Computed values

Within DFT-r2SCAN, Tb4PdZn3 (P4/mmm) is found to have a rigidity modulus of 35 GPa and a Young's modulus of 90 GPa. Within r2SCAN+rVV10, Ag2SiF6 (C2/m, #12) is found to have an incompressibility of 37 GPa. Within r2SCAN+rVV10, LiGaSe2 (I-42d) is found to have a D_calc of 4.24 g/cc and a cohesive energy of 3.56 eV/atom. As measured, LiGaSe2 (Pna21) has a density of 4.24 g/cm³ (single crystal, calculated from X-ray cell). The (01-15) surface of calcium tin selenide (Ca3SnSe4) (R-3m, #166) was studied in r2SCAN+rVV10, where its specific surface energy equals 0.5 J/m². Within DFT-r2SCAN, calcium rhodium antimonide (Ca3Rh2Sb3) (Cmcm, #63) is found to have a D_calc of 6.02 g/cc, a signed distance to the hull of all other phases (positive above) of 33 meV/atom, a cohesive energy of 4.04 eV/atom and a density of states at the Fermi level of 0.45 per eV per atom. corundum-type In2S3 was studied in r2SCAN+rVV10, where its ΔHf equals -0.8 eV/atom. Experiment gives In2S3 (I41/amd) a formation enthalpy of -355.8 kJ/mol (298 K). intermetallic LiDy2Ir2 (Immm, #71) was studied in DFT-r2SCAN (remark: 4f levels left out), where its calculated VBM–CBM gap equals 0.0 eV. α-Sr2CrO4 (share: 40) was studied in HSE06 with 40% exact exchange, where its HSE06 band gap with 40% exact exchange equals 2.85 eV. Measurements on Sr2CrO4 (I4/mmm) find a band gap of 0.3 eV (film, in-plane optical conductivity). Within the study of a defect in HSE06 (with r2SCAN's lattice and size correction), Se on P's site in Cd2SnSiP4 (I-4) is found to have an EC − ED (HSE06) of 0.07 eV, an EA − E_VBM of the defect (HSE06) of 1.90 eV and an ionisation energy of the defect's deepest level with respect to the nearer band edge (HSE06) of 0.07 eV. Within DFT-PBEsol, barium copper phosphide (BaCu10P4) (C2/m, #12) is found to have a magnetic moment of 0.0 μB per atom. BaPt2In3 (C2/m) was studied in DFT-r2SCAN, where its D_calc equals 10.04 g/cc, its signed distance to the hull of all other phases (positive above) equals 47 meV/atom, its cohesive energy equals 4.15 eV/atom and its density of states at the Fermi level equals 0.39 per eV per atom. Within DFT-r2SCAN, Ag6GeO4(SO4) (I41/amd, #141) is found to have a ΔHf of -0.9 eV/atom.